First-principles data

CrRu2Sn (R-3m), Fe_Cr center, 1-in-8 replacement
functional: r2SCAN
lattice constant a: 4.379 Å
lattice parameter c: 10.71 Å
mean distance between the dopant and its 8 nearest neighbours: 2.685 Å
relative change in mean atomic volume: 0.013 %

BaAuZn2Si (I4mm), In_Zn center, 1-in-10 replacement
functional: r2SCAN
lattice constant a: 4.440 Å
lattice parameter c: 11.06 Å
mean distance between the dopant and its 4 nearest neighbours: 2.741 Å
relative change in mean atomic volume: 1.855 %

Nb2MoSe4Te2 (P3m1)
functional: rVV10
lattice constant a: 3.536 Å
lattice parameter c: 20.58 Å

YbCu2 (P6_3/mmc), Mn_Cu center (site 1 of 2), 1-in-24 replacement
functional: r2SCAN
lattice constant a: 5.200 Å
lattice parameter c: 8.414 Å
mean distance between the dopant and its 6 nearest neighbours: 2.593 Å
relative change in mean atomic volume: 0.921 %

Ag10FeCu5 (I4mm), far configuration
functional: r2SCAN
lattice constant a: 5.721 Å
lattice parameter c: 29.80 Å
shortest Fe–Fe distance: 7.112 Å

FrLuSe2, (11-20) film, around 8 Å in thickness, indices relative to the ordered structure's axes
functional: PBEsol
lattice constant a: 7.141 Å
cell parameter along the b axis: 8.692 Å
average nearest-neighbor distance ⟨dNN⟩: 2.919 Å
thickness excluding van der Waals radii: 7.165 Å

Mg3Cd3S2Te4 (P1), Bi_Te center (site 3 of 4), 1-in-12 replacement
functional: r2SCAN
lattice constant a: 4.377 Å
cell parameter along the b axis: 8.925 Å
lattice parameter c: 9.883 Å
mean distance between the dopant and its 4 nearest neighbours: 2.840 Å
relative change in mean atomic volume: 0.329 %

VWRu6 (P-6m2)
functional: r2SCAN
lattice constant a: 5.446 Å
lattice parameter c: 4.288 Å

ZrZn (Pm-3m), Ga substituting for Zn, 1 in 16
functional: r2SCAN
lattice constant a: 3.325 Å
mean distance between the dopant and its 8 nearest neighbours: 2.883 Å
relative change in mean atomic volume: 0.128 %

quadruple perovskite CaCu3Mn4O12, Bi_Mn center, 1-in-8 replacement
functional: r2SCAN
lattice constant a: 7.326 Å
mean distance between the dopant and its 6 nearest neighbours: 2.075 Å
relative change in mean atomic volume: 4.679 %

NpPd3 (Pm-3m)
functional: PBEsol
lattice constant a: 4.076 Å
experiment: a = 4.095 Å (diffraction)

SnSi3CGe3 (Pmm2)
functional: r2SCAN
lattice constant a: 3.760 Å
cell parameter along the b axis: 7.711 Å
lattice parameter c: 5.349 Å

PdNi7 (P4/mmm), Cu_Ni center (site 2 of 4), dopant: Cu, 3.57%
functional: PBEsol
lattice constant a: 2.518 Å
lattice parameter c: 13.88 Å
mean distance between the dopant and its 12 nearest neighbours: 2.477 Å
relative change in mean atomic volume: 0.223 %

monoclinic Cu2SiS3 (Cc), Bi_Si center, 1-in-6 replacement
functional: r2SCAN
lattice constant a: 6.354 Å
cell parameter along the b axis: 11.14 Å
lattice parameter c: 6.506 Å
mean distance between the dopant and its 4 nearest neighbours: 2.644 Å
relative change in mean atomic volume: 3.778 %

CuRhSiS4 (Imma), Pb_Rh center, 1-in-4 replacement
functional: r2SCAN
lattice constant a: 6.911 Å
cell parameter along the b axis: 7.115 Å
lattice parameter c: 9.845 Å
mean distance between the dopant and its 6 nearest neighbours: 2.693 Å
relative change in mean atomic volume: 4.790 %

ScCoBN (P4/nmm)
functional: r2SCAN
lattice constant a: 3.304 Å
lattice parameter c: 7.267 Å
mass per unit volume: 5.388 g/cm^3
average nearest-neighbor distance ⟨dNN⟩: 1.782 Å
minimum distance between any two atoms: 1.484 Å

Ca3Al2P4 (C2/c), Ge_P center (6-fold site), 1-in-16 replacement
functional: r2SCAN
lattice constant a: 12.71 Å
cell parameter along the b axis: 9.854 Å
lattice parameter c: 6.446 Å
mean distance between the dopant and its 2 nearest neighbours: 2.451 Å
relative change in mean atomic volume: 0.736 %

Ca2ScPt7P3 (I-4m2)
functional: r2SCAN
lattice constant a: 4.040 Å
lattice parameter c: 27.15 Å

Ga3Al3AsSb5 (Pm), In substituting for Ga (site 1 of 3), 1 in 6
functional: r2SCAN
lattice constant a: 7.490 Å
cell parameter along the b axis: 4.322 Å
lattice parameter c: 10.57 Å
mean distance between the dopant and its 4 nearest neighbours: 2.756 Å
relative change in mean atomic volume: 1.667 %

Rb2TiF5 (P4/mmm), Ru substituting for Ti, 1 in 4
functional: r2SCAN
lattice constant a: 6.254 Å
lattice parameter c: 3.964 Å
mean distance between the dopant and its 6 nearest neighbours: 2.069 Å
relative change in mean atomic volume: -0.203 %

barium sulfide (F-43m)
functional: PBEsol
lattice constant a: 6.951 Å
mass per unit volume: 3.350 g/cm^3
average nearest-neighbor distance ⟨dNN⟩: 3.010 Å
average nearest-neighbor distance around S (CN = 4): 3.010 Å
experiment: BaS (phase not stated): density 4.25 g/cm³ (cubic)

K4W2OCl10 (Fmmm), S substituting for Cl (3-fold site), 1 in 20
functional: r2SCAN
lattice constant a: 10.20 Å
cell parameter along the b axis: 9.802 Å
lattice parameter c: 17.78 Å
average distance from the impurity site to its closest neighbour: 2.151 Å
relative change in mean atomic volume: 0.542 %

CoNi5S8 (F-43m), Se_S center (next to 4 Ni), dopant: Se, 6.25%
functional: r2SCAN
lattice constant a: 9.392 Å
mean distance between the dopant and its 4 nearest neighbours: 2.334 Å
relative change in mean atomic volume: 1.090 %

plutonium trichloride, sheet
functional: PBEsol
lattice constant a: 3.847 Å
cell parameter along the b axis: 8.443 Å
thickness excluding van der Waals radii: 4.074 Å

CsMnTe2 (P-1), Pb_Mn center, 1-in-8 replacement
functional: r2SCAN
lattice constant a: 4.017 Å
cell parameter along the b axis: 7.446 Å
lattice parameter c: 10.75 Å
mean distance between the dopant and its 5 nearest neighbours: 3.044 Å
relative change in mean atomic volume: 3.025 %

LiMnPO5 (P-1), Si_P center, 1-in-4 replacement
functional: HSE06
lattice constant a: 5.115 Å
cell parameter along the b axis: 5.183 Å
lattice parameter c: 6.920 Å
mean distance between the dopant and its 4 nearest neighbours: 1.623 Å
relative change in mean atomic volume: 1.655 %

NaCl-type cerium monoxide
functional: r2SCAN
lattice constant a: 4.968 Å
mass per unit volume: 8.455 g/cm^3
average nearest-neighbor distance ⟨dNN⟩: 2.484 Å
minimum distance between any two atoms: 2.484 Å
experiment: a = 5.089 Å (powder), density 7.9 g/cm³

Ca2InGa3Al4 (P-4m2)
functional: r2SCAN
lattice constant a: 4.384 Å
lattice parameter c: 10.96 Å

Ni8AgCu4Sn3 (Pmmm), Mn_Ni center (next to 2 Ag, 4 Cu, 4 Ni and 2 Sn), 1-in-16 replacement
functional: r2SCAN
lattice constant a: 3.844 Å
cell parameter along the b axis: 6.992 Å
lattice parameter c: 7.689 Å
mean distance between the dopant and its 12 nearest neighbours: 2.662 Å
relative change in mean atomic volume: 1.246 %

YPd5Te (P4/mmm), La_Y center, 1-in-4 replacement
functional: PBEsol
lattice constant a: 4.155 Å
lattice parameter c: 7.296 Å
mean distance between the dopant and its 12 nearest neighbours: 2.931 Å
relative change in mean atomic volume: 1.115 %

stannite copper cadmium tin selenide, As_Cu center, dopant: As, 25%
functional: r2SCAN
lattice constant a: 5.802 Å
lattice parameter c: 12.28 Å
mean distance between the dopant and its 4 nearest neighbours: 2.668 Å
relative change in mean atomic volume: 4.370 %

anti-rutile dititanium nitride, Ce_Ti center, dopant: Ce, 25%
functional: r2SCAN
lattice constant a: 5.270 Å
lattice parameter c: 3.109 Å
mean distance between the dopant and its 3 nearest neighbours: 2.521 Å
relative change in mean atomic volume: 16.25 %